First-principles data

Task: estimate the PBEsol result for PtFe15 (Pm-3m) (ε_[001] = +0.5%, uniaxial).
Answer: volume 11.3 Å³/atom

Q: What does PBEsol give for Ca2FeRu3Si2P2 (Iba2)?
A: The volume is 15.6 Å³/atom.

As measured, Eu2O2Te (I4/mmm) has a volume of 19.88 Å³/atom (diffraction).
Q: What does MACE-MPA-0 (machine-learned potential) give for Eu2O2Te (P-3m1)?
A: The volume is 21.6 Å³/atom.

Task: estimate the r2SCAN result for CsK3S2 (I-42d).
Answer: volume 36.9 Å³/atom

Task: estimate the HSE06 result for LaNiAs2 (P4/nmm) (+1% biaxial strain in the (001) plane).
Answer: volume 20.6 Å³/atom

Task: estimate the r2SCAN result for TaTi3P2 (I4mm).
Answer: volume 14.8 Å³/atom

Task: estimate the r2SCAN result for Ni6NAsBi2 (Fm-3m).
Answer: volume 14.6 Å³/atom

Q: What does PBEsol give for Nb3V3RhGa (R3)?
A: The volume is 15.0 Å³/atom.

Task: estimate the SevenNet-l3i5 (machine-learned potential) result for Sr2CrO3H (Immm) (remark: not the ground state).
Answer: volume 13.2 Å³/atom

Task: estimate the LDA result for Cu7Au2 (P-31m).
Answer: volume 12.4 Å³/atom

Q: What does HSE06 give for caesium metaarsenite (P3121)?
A: The volume is 23.1 Å³/atom.

Q: What does OFR2 give for Hg2CaGe (Fm-3m)?
A: The volume is 22.5 Å³/atom.